Simulation summary

HfSSe [P21/m, monoclinic] was studied in SevenNet-0+D3(BJ) (machine-learned potential), where its volume equals 22.7 Å³/atom. Within AM05, Cd2ZnS2Se [P3m1] is found to have a volume of 24.5 Å³/atom. SnSi2CGe2 [Cm, monoclinic] was studied in PBE, where its volume equals 19.4 Å³/atom. CdHgZn3S5 [R3m] was studied in PET-OMat-S (machine-learned potential), where its volume equals 22.6 Å³/atom. SnGe4Se2Te3 [Cm, monoclinic] was studied in PET-MAD-S 1.6 (machine-learned potential), where its volume equals 27.4 Å³/atom. Within PBEsol, α-gallium(III) oxide is found to have a volume of 9.7 Å³/atom. Experimentally, Ga2O3 (C2/m) has a volume of 10.44 Å³/atom (273 K, diffraction). SnSi7Ge8 [F-43m, cubic] was studied in MACE-MPA-0 (machine-learned potential), where its volume equals 22.5 Å³/atom. LiPd6Cd [P4/mmm, tetragonal] was studied in PET-OMat-S (machine-learned potential), where its volume equals 15.5 Å³/atom. Within LDA, wurtzite MgS [P63mc] is found to have a volume of 21.8 Å³/atom. Experiment gives MgS (Fm-3m) a volume of 17.61 Å³/atom (diffraction). Within PET-OMat-S (machine-learned potential), NaLiSe [F-43m, cubic] is found to have a volume of 22.8 Å³/atom. Bi3SbSe2Te4 [Cm, monoclinic] was studied in PBEsol, where its volume equals 31.4 Å³/atom. magnesium chromite [Fd-3m, cubic] was studied in MACE-MPA-0 (machine-learned potential) (remark: not the ground state), where its volume equals 10.9 Å³/atom. When it is measured, the volume is 10.32 Å³/atom (293 K, diffraction). ZnZr2NiIn [Cmmm, orthorhombic] was studied in PBE, where its volume equals 18.4 Å³/atom. Hf2ZrTi2S10 [C2, monoclinic] was studied in PBE+D3(BJ), where its volume equals 20.2 Å³/atom. theophrastite (H2NiO2) was studied in rev-vdW-DF2, where its volume equals 7.6 Å³/atom. When it is measured, the volume is 7.80 Å³/atom (293 K, diffraction). Within PBE, FeMo [Pm-3m, cubic] is found to have a volume of 13.7 Å³/atom. InGa3Al2As2N4 [Cm, monoclinic] was studied in WC, where its volume equals 15.1 Å³/atom. Within PBE, Cu6In3Sc2GaO12 [P-31m, trigonal] is found to have a volume of 13.5 Å³/atom. Within r2SCAN, Ti2VMoN2 [Imm2, orthorhombic] is found to have a volume of 11.9 Å³/atom. Within SevenNet-0 (machine-learned potential), RuCuAl4 [P4/mmm, tetragonal] is found to have a volume of 17.0 Å³/atom. Within rigid-ion Morse (force field), Mg2ZnO3 [C2/m, monoclinic] is found to have a volume of 9.4 Å³/atom. Within PBEsol, ferroelectric LN is found to have a volume of 10.5 Å³/atom. Measurements on it find a volume of 10.62 Å³/atom (diffraction). HfTi2GeO8 [Pm, monoclinic] was studied in SevenNet-0 (machine-learned potential), where its volume equals 17.7 Å³/atom. Within MACE-MPA-0 (machine-learned potential), WMoN2 [Imm2] is found to have a volume of 9.9 Å³/atom. Within MACE-MPA-0 (machine-learned potential), Al4TaNb3O16 [Immm, orthorhombic] is found to have a volume of 10.7 Å³/atom. Within MACE-MPA-0 (machine-learned potential), Cu2Al5 [P-1] (remark: doubtful) is found to have a volume of 15.0 Å³/atom. Within PBE+D3, ZnSnBr6 [R3, rhombohedral] is found to have a volume of 29.9 Å³/atom. AlInS3 [R3c, rhombohedral] was studied in MACE-MPA-0 (machine-learned potential), where its volume equals 19.8 Å³/atom. Fe2N [Pbcn] was studied in PBE, where its volume equals 9.4 Å³/atom. Experimentally, Fe2N (P-31m) has a volume of 9.75 Å³/atom (diffraction). Sb2SeTe2 [R3m] was studied in PET-MAD-S 1.6+D3(BJ) (machine-learned potential), where its volume equals 30.7 Å³/atom. Measurements on Sb2SeTe2 (R-3m) find a volume of 30.32 Å³/atom (302 K, diffraction). TaSTe [I-4m2, tetragonal] was studied in PBEsol, where its volume equals 23.7 Å³/atom. Zn2SSe [P3m1] was studied in Stillinger-Weber (force field), where its volume equals 21.4 Å³/atom.